DFT results

crystal	symmetry	case	functional	remark	result	observed
Os2Si3	Pbcn	-	rVV10	-	ΔHf -0.31 eV/atom	formation enthalpy = -49.5 kcal/mol (298 K)
Mo3Mn2O8	P63mc	structure optimized with r2SCAN+U	r²SCAN with its own U and V	-	spin moment per Mn atom 4.25 μB	ordered moment = 4.2 μB (for Mn, with the two Mn sites' moments constrained to be equal, at 2 K, by neutron diffraction, on a powder)
rhombohedral TaAgO3	R3c	-	MS2	-	ΔHf -1.99 eV/atom	-
C15 Pt2La	-	-	PBE	-	total magnetic moment per atom 0.00 μB/atom	-
CoZr2	I4/mcm	-	optB86b-vdW	-	a-axis length 6.287 Å; lattice constant c 5.452 Å	a = 6.366, c = 5.477 Å (tetragonal, X-ray diffraction)
TaPbSe2	P-6m2	-	MS2	-	a-axis length 3.433 Å; lattice constant c 9.370 Å	a = 3.45, c = 9.35 Å (alpha phase, hexagonal, X-ray diffraction)
InTe	Fm-3m	-	optB86b-vdW	the same as without the splitting, since it is a metal in optB86b-vdW	maximum Gamma-point phonon wavenumber with the LO-TO correction 86.7 cm-1	-
B2 AlIr	-	-	optB88-vdW	-	ΔHf -0.95 eV/atom	formation enthalpy = -185 kJ/mol (give or take 0.018, by direct synthesis calorimetry)
Cu2Cs3I5	Pnma	-	revPBE+D3	-	ΔHf -0.92 eV/atom	-
NaBrO3	P213	-	vdW-DF3-opt2	-	C33 64.4 GPa; C44 17.4 GPa; C66 17.4 GPa	C44 = 16.5 GPa (77 K, ultrasonic pulse superposition)
forsterite (Mg2SiO4)	Pnma	on the r2SCAN structure	G₀W₀@r²SCAN	-	computed minimum direct band gap 8.36 eV	band gap = 8.7 eV (forsterite, 300 K, normal-incidence specular reflectance)
EuB6	Pm-3m	-	r²SCAN	-	cohesive energy E_coh 6.16 eV/atom	-
B1 BaS	-	-	PBE	of the electrons alone, at long wavelengths	index of refraction (n) 2.18; birefringence magnitude 0.000	refractive index = 2.16 (at 590 nm)
Rb2CuVS4	Fddd	-	revTPSS	-	ΔHf -1.03 eV/atom	-
ZnHo2BaO5	Pnma	-	PBEsol	-	a-axis length 12.196 Å; unit cell dimension b 5.648 Å; lattice constant c 6.991 Å	a = 7.071, b = 12.342, c = 5.712 Å (orthorhombic green phase (BaY2CuO5 type), (Pbnm setting, x-ray powder Rietveld refinement, on the paper's own axes)
Ca3Al2Si3O12	Ia-3d	-	vdW-DF3-opt2	-	average volume per atom 10.4 Å³/atom	volume = 10.37 Å³/atom (100 K, diffraction)
claudetite (As2O3)	P21/c	on the r2SCAN+rVV10 structure	r²SCANh	-	computed minimum direct band gap 5.12 eV	band gap = 4.0 eV (monoclinic)
rocksalt EuS	-	-	r²SCAN0	-	computed band gap 1.71 eV	optical gap = 1.65 eV (absorption edge)
α-Na3SbS4	-	-	vdW-DF2	-	ΔHf -0.89 eV/atom	-
Li2MoO6Te	P21/c	-	optB86b-vdW	-	a-axis length 5.370 Å; unit cell dimension b 13.057 Å; lattice constant c 8.447 Å; ∠(a, c) 124.84 deg	-
rocksalt CaS	-	-	PBEsol	-	electronic dielectric constant 5.21	-
alpha-Gd	-	-	revPBE+D3	-	C33 75.8 GPa; C44 21.3 GPa; C66 25.5 GPa	C33 = 71.23 GPa (quoted from Palmer), C44 = 20.8 GPa (single crystal)
Tl2O3	Ia-3	-	r²SCANh	-	ΔHf -0.75 eV/atom	formation enthalpy = -390.4 kJ/mol, or -0.8092 eV/atom (cubic, 298 K)
Co3Lu	R-3m	-	MS2	-	a-axis length 4.870 Å; lattice constant c 23.830 Å	a = 4.955, c = 24.101 Å (PuNi3 type, X-ray diffraction)
ZB GaAs	-	-	rVV10	-	a-axis length 5.783 Å	a = 5.65 Å (unstrained)
Bi3CsSe5	Pnma	-	r²SCAN	-	a-axis length 22.953 Å; unit cell dimension b 4.184 Å; lattice constant c 12.502 Å	a = 22.74, b = 4.171, c = 12.472 Å (293 K, diffraction, on the paper's own axes)
ZrCl4	P2/c	-	PBE0	-	ΔHf -1.99 eV/atom	formation enthalpy = -230 kcal/mol (298 K)
3R-ZrCl2	-	-	r²SCAN+rVV10	-	computed band gap 1.02 eV	-
Na2B8O13	P21/c	-	vdW-DF3-opt2	-	a-axis length 8.339 Å; unit cell dimension b 17.752 Å; lattice constant c 6.497 Å; ∠(a, c) 98.21 deg	-
cubic TlI	-	-	PBE0	-	a-axis length 4.257 Å	a = 4.211 Å (high-temperature cubic, powder, 293 K, metastable at room temperature, X-ray diffraction)
elpasolite BiAgCs2Br6	-	-	r²SCAN	-	average volume per atom 36.5 Å³/atom	-
Ni31Si12	P321	-	HSE06	-	a-axis length 6.573 Å; lattice constant c 12.208 Å	a = 6.671, c = 12.288 Å (hexagonal, X-ray diffraction)